With GFN1-xTB (tight binding), we obtain for zinc-blende Si₀.₅Ge₀.₅ a shear modulus (Hill average) of 38.97 GPa, a Young's modulus (Hill average) of 99.91 GPa, an energy of mixing from Si and Ge in the Fd-3m structure of -50.24 meV/atom, a Poisson's ratio (Hill average) of 0.282, a longitudinal speed of sound in a polycrystal of 5.958 km/s and a transverse speed of sound in a polycrystal of 3.284 km/s.
With Stillinger-Weber (force field), we obtain for monoclinic CdZn₃SeSTe₂ (Cm) a shear modulus (Hill average) of 29.56 GPa, a Young's modulus (Hill average) of 77.51 GPa, a highest zone-centre vibration of the computed cell of 404.3 cm⁻¹ and an energy of mixing from CdZn3Se2Te2 and CdZn3S2Te2 in the Cmm2 structure of 0.893 meV/atom.
With PET-MAD-S 1.6+D3(BJ) (machine-learned potential), we obtain for orthorhombic AlGaB₂N₄ (Amm2) a shear modulus (Hill average) of 184.0 GPa, a Young's modulus (Hill average) of 452.0 GPa, a highest zone-centre vibration of the computed cell of 968.2 cm⁻¹, an energy of mixing from AlB3N4 and AlGa3N4 in the Amm2 structure of 139.0 meV/atom, a Poisson's ratio (Hill average) of 0.229 and a Vickers hardness (empirical estimate) of 27.78 GPa.
Calculations on fcc nickel with MACE-MPA-0 (machine-learned potential) yield a shear modulus (Hill average) of 94.93 GPa, a Young's modulus (Hill average) of 248.4 GPa, an elastic constant C11 of 290.1 GPa, an elastic constant C12 of 179.1 GPa, an elastic constant C44 of 136.0 GPa and a Poisson's ratio (Hill average) of 0.308. In experiments on it, the shear modulus is 80 GPa, the Young's modulus is 205 GPa (bulk), the C11 is 248.1 GPa (single crystal, 300 K), the C12 is 147.3 GPa (single crystal, 293 K, adiabatic), the C44 is 118 GPa (fcc, single crystal) and the Poisson's ratio is 0.3 (fcc).